Simulation summary

At the HSE03 level, BaMnSn2 [I4/mmm] shows a magnetic moment of 0.06 μB per atom.
According to DFT (PBE), IrCo4Al7 [Pmmm] (+1% biaxial strain in the (001) plane) has a volume of 15.2 Å³ per atom.
According to DFT (PBE), SiSbAsO7 [P63] (+0.8% biaxial strain in the (11-20) plane) has a calculated smallest direct gap of 2.031 eV.
According to GW (G0W0@PBE), cubic RbCdF3 [Pm-3m, #221] (+0.75% [001]/[110] shear strain) has a calculated band gap of 6.06 eV.
According to DFT (PBEsol), ZnSiN2 [R3m, #160] has a volume of 10.4 Å³ per atom.
According to DFT-LDA, InCu2 [P-3m1, #164] has a calculated band gap of 0.00 eV.
According to HSE06@PBE, Li16TaNbP8O [R3, #146] (biaxially strained by +1% in the (0001) plane) (remark: doubtful: the k-points may have missed a band edge, or a crossing of bands) has a calculated band gap of 2.50 eV.
At the PET-OMAD-S (machine-learned potential) level, Ti3HfCN3 [R3m, #160] shows a lowest optical phonon at the zone centre (negative if imaginary) of 120.4 cm⁻¹.
At the DFT (PBE) level, Cu2ScAlO4 [P-3m1] shows a volume of 11.6 Å³ per atom.
According to r2SCAN meta-GGA, VO2 [Fm-3m] has a volume of 8.7 Å³ per atom. Measurements on VO2 (P21/c) find a volume of 9.79 Å³/atom (diffraction).
At the DFT (PBEsol) level, Zr5HfCN5 [P3m1, #156] (ε_[1-100] = +3%, uniaxial) shows a mean transverse strain of -0.741 %.
At the PET-OMAD-S (machine-learned potential) level, NbW2CN2 [P-6m2] shows a bulk modulus of 347 GPa.
At the revPBE level, TaNbFe4In2 [R-3m, #166] (biaxially strained by +1.2% in the (0001) plane) (remark: doubtful) shows a density of states within about 0.2 eV of the Fermi level of 0.243 states/eV per atom.
According to DFT (PBEsol), CuGaI4 [I-4, #82] ((001) plane strained biaxially by +2.25%, remaining dimensions unchanged) (remark: doubtful) has an electron effective mass of 0.45 electron masses.
At the PBE0 level, MgHgSe2 [P-4m2] (on the lattice of CdHgSe2) shows a calculated smallest direct gap of 1.894 eV.
At the DFT (PBE) level, AlBN2 [P3m1, #156] shows a lattice constant a of 2.860 Å, a lattice constant c of 9.391 Å, a density of 3.285 g/cm³, a mean distance to the nearest neighbour of 1.665 Å, a shortest distance from N to its first shell of neighbours of 1.523 Å and a longest distance from N to its first shell of neighbours of 1.901 Å.